Simulation summary

1. EuB6 (space group Pm-3m): GGA-PBEsol lattice constant a 4.127 Å, density 5.124 g/cm³, mean distance to the nearest neighbour 1.853 Å [lab value: a = 4.185 Å (cubic), density 4.895 g/cm³]
2. rock-salt TlBr: AM05 calculated smallest direct gap 2.132 eV [lab value: TlBr (Pm-3m): smallest direct gap 3.02 eV]
3. Pb2OF2 (space group C2/m), on the lattice of Sn2OF2: HSE06@PBE calculated smallest direct gap 3.601 eV
4. α-V2O5, -3.6% biaxial strain in the (001) plane: GGA-PBEsol volume 12.7 Å³ per atom [lab value: unstrained V2O5 (Pmmn): volume 12.65 Å³/atom (diffraction)]
5. tetragonal rutile SnO2, +3% uniaxial strain along [001]: HSE06@PBE calculated band gap 2.51 eV [lab value: unstrained SnO2 (rutile, P42/mnm): band gap 3.5 eV]
6. SrAl2Ag (space group P4/mmm): GGA-PBEsol lowest optical phonon at the zone centre (negative if imaginary) 84.73 cm⁻¹
7. W3MoS5Se3 (space group Pm): AM05 calculated smallest direct gap 1.170 eV
8. SnPtS4 (space group P3m1), +0.8% biaxial strain in the (0001) plane: PBE+D3(BJ) strain normal to the (0001) plane -0.870 %
9. B2AsSb (space group P3m1), -2.4% biaxial strain in the (0001) plane, other dimensions held: PET-OMAD-S (machine-learned potential) energy relative to the unstrained cell 16.53 meV/atom, mean in-plane stress, positive in tension -7.586 GPa
10. Hf2Ta3C5 (space group R-3m), -0.5% uniaxial strain along [1-100]: GGA-PBEsol mean transverse strain 0.110 %
11. In3GaN3As (space group P3m1), +1.5% shear strain between [0001] and [11-20]: PET-OMAD-S (machine-learned potential) lowest optical phonon at the zone centre (negative if imaginary) 42.23 cm⁻¹
12. GaAl2P2Sb (space group P3m1): HSE calculated smallest direct gap 0.716 eV